DFT results

Within r²SCAN+rVV10, T′-La2PdO4 is found to have a net magnetic moment μ of 0.0 Bohr magnetons per atom. Within DFT (r2SCAN), MgIrF7 (Imma) is found to have a density of 4.32 g/cm^3 and a cohesive energy of 4.04 eV/atom. Within DFT-PBE, BaAgP (P6_3/mmc) is found to have a net magnetic moment μ of 0.0 Bohr magnetons per atom. Within r²SCAN+rVV10, FeTeCl7 (P1) is found to have a density of 2.84 g/cm^3, an energy above the convex hull of competing phases of 2 meV atom⁻¹ and a cohesive energy of 2.80 eV/atom. Within DD-RSH-CAM with spin-orbit coupling, Cs2AgBiF6 (Fm-3m) is found to have a theoretical band gap of 6.2 eV. Within DFT (r2SCAN), ZrFe2P2 (I4/mmm) is found to have a volume of 13 Å³/atom. Within HSEsol, LuInN2 (I4_1/amd) is found to have a theoretical direct gap Eg^dir of 2.44 eV and a density of 10.36 g/cm^3. CoGe (Pnma) was studied in DFT (r2SCAN), where its site magnetic moment (max.) equals 1.02 μ_B, its magnetic polarization J equals 0.00 T and its energy of the lowest non-ferromagnetic order relative to the ferromagnetic state equals -55 meV per magnetic atom. Within DFT (r2SCAN), B2 FeBe (NSP calculation) is found to have a theoretical band gap of 0.0 eV. Within DFT-PBE, Fe2WO6 (P42/mnm) is found to have a volume of 11 Å³/atom. As measured, Fe2WO6 (Pbcn) has a volume of 10.59 Å³/atom (diffraction). NiVN (P3m1) was studied in DFT (r2SCAN), where its site magnetic moment (max.) equals 0.79 μ_B, its magnetic polarization J equals 0.24 T, its absolute value of the spin polarization at EF equals 5 % and its energy of the lowest non-ferromagnetic order relative to the ferromagnetic state equals 23 meV per magnetic atom. Within DFT (r2SCAN), Sr3N2 (P-3m1) is found to have a density of 3.85 g/cm^3, an energy above the convex hull of competing phases of 88 meV atom⁻¹, a cohesive energy of 3.59 eV/atom and a N(EF) of 0.33 per eV per atom. Within r²SCAN+D4, RhTe6Br3 (R-3c) is found to have an enthalpy of formation of -0.3 eV/atom. Within optB86b-vdW, PbSb (Fm-3m) is found to have a theoretical band gap of 0.0 eV. Measurements on PbSb (phase not stated) find a band gap of 0 eV (a metal, no gap). Within DFT-PBE, quartz-type BeF2 (P3_121) is found to have a net magnetic moment μ of 0.0 Bohr magnetons per atom. K3O(N3) (Cmmm) was studied in r²SCANh, where its enthalpy of formation equals -0.6 eV/atom.